Computed values

a NaPt$_3$B(0001) slab (space group P6/mmm, hexagonal) was studied in r2SCAN, where its surface energy equals 1.35 J m-2.
Within HSE06, α-LiAlO2 (space group R-3m) is found to have a calculated VBM–CBM gap of 8.42 eV.
Ba$_{24}$CrZr$_5$O$_{36}$ (space group P$\bar{1}$, triclinic) was studied in r2SCAN, where its elastic shear modulus equals 39 GPa and its Young's modulus equals 102 GPa.
Within r2SCAN+rVV10, a Bi$_4$As$_3$Se(10$\bar{1}$) slab (space group Pm, monoclinic) is found to have a surface energy of 0.41 J m-2.
Within r2SCAN, Ti$_2$NbC$_2$ (space group C2/c, monoclinic) is found to have a magnetization M of 0.00 μ_B/atom.
YPt8 (space group I4/mmm) was studied in r2SCAN, where its Wulff shape elongation equals 1.01, its Wulff shape flatness equals 1, its area fraction of the dominant facet family in the Wulff shape equals 46.7 %, its mean surface energy of the equilibrium morphology equals 1.66 J m-2, its formation energy at a particle size of 5 nm equals -0.231 eV atom⁻¹ and its Wulff shape sphericity Ψ equals 0.94.
Within r2SCAN, BaSeO3 (space group P21/m) is found to have a bulk modulus B of 50 GPa.
Measurements on Li2TiF6 (P42/mnm) find a volume of 10.64 Å³/atom (diffraction). trirutile lithium hexafluorotitanate was studied in HSE06, where its mean atomic volume equals 10.8 Å^3/atom.
A neutral silver vacancy defect in LaAgAs$_2$ (space group Pbcm, orthorhombic) (Ag-rich chemical potentials) was studied in r2SCAN, where its ΔE$_f$ equals 0.84 eV.
KNaCl$_2$ (space group R$\bar{3}$m, rhombohedral) was studied in r2SCAN, where its mean atomic volume equals 26.3 Å^3/atom.
Sr$_{24}$Hf$_5$SnO$_{36}$ (space group P$\bar{3}$, trigonal) was studied in r2SCAN0, where its calculated VBM–CBM gap equals 6.42 eV.
Sc$_3$Ge$_2$ (space group P4/mbm, tetragonal) was studied in r2SCAN, where its mean atomic volume equals 20.0 Å^3/atom.
Ba2Mn(AsO4)2 (space group P21/c) was studied in r2SCAN+U, where its elastic shear modulus equals 24 GPa and its Young's modulus equals 65 GPa.
Within r2SCAN, TiPt$_2$ (space group Immm, orthorhombic) (species: O2) is found to have an exothermicity of the O$_2$ uptake reaction of 8.51 eV per molecule and a first-step O$_2$ uptake by mass of 2.1 %.
EuCuGa$_2$ (space group Cmcm, orthorhombic) was studied in r2SCAN+rVV10, where its E$_{form}$ equals -0.47 eV atom⁻¹.
BaSr$_2$O$_3$ (space group P$\bar{3}$m1, trigonal) was studied in HSE06, where its calculated direct band gap equals 4.15 eV.
a Ru$_3$Ir$_7$(11$\bar{2}$) slab (space group C2/m, monoclinic) was studied in r2SCAN, where its E$_{vac}$ − E$_F$ equals 5.35 eV.
ScInS$_3$ (space group I4$_1$/amd, tetragonal) was studied in a fit to the RPA's screening (on r2SCAN's bands), where its inverse range of the dielectric screening equals 1.24 Å⁻¹.
Within the study of a defect (r2SCAN, against HSE06's band edges), an interstitial copper atom in Ag$_3$NSeO$_3$ (space group R3c, rhombohedral) is found to have a ΔE$_f$ of the defect at midgap under optimal growth conditions for its formation of 1.18 eV and an interstitial E$_f$ at E$_F$ = E$_g$/2 (elemental chemical potential) of 0.59 eV.
SnGe$_2$As$_3$ (space group C2/m, monoclinic) (temperature: 300) was studied in r2SCAN+rVV10, where its c-axis phonon thermal conductivity κ$_{ph}$ at T = 300 K (Boltzmann transport equation, r²SCAN meta-GGA) equals 5.62 W/mK.
Mg$_{16}$W$_7$TeO$_{40}$ (space group Fmm2, orthorhombic) was studied in r2SCANh, where its magnetization M equals 0.00 μ_B/atom.
an YRh$_5$(21$\bar{3}$0) slab (space group P6/mmm, hexagonal) was studied in r2SCAN, where its surface energy equals 2.04 J m-2.
Ba$_2$ScMoO$_6$ (space group I4/mmm, tetragonal) was studied in r2SCAN+U, where its bulk modulus B equals 158 GPa.
AgZn$_2$InS$_4$ (space group I$\bar{4}$, tetragonal) was studied in HSE06, where its E$_{form}$ equals -0.75 eV atom⁻¹.